Q: What does PET-OMat-S+D3(BJ) (machine-learned potential) give for GeP in C2/m, No. 12?
A: The volume per atom is 19.5 Å3/atom.
Experiment gives GeP (C2/m) a volume of 20.75 Å³/atom (90 K, diffraction).

Task: estimate the DFT (r2SCAN) result for the neutral iridium vacancy (VIr) (6-fold site) in Ir7Sc4Si6 in Im-3m, No. 229 (34-atom cell).
Answer: density of states within about 0.4 eV of the Fermi energy 0.442 states/eV per atom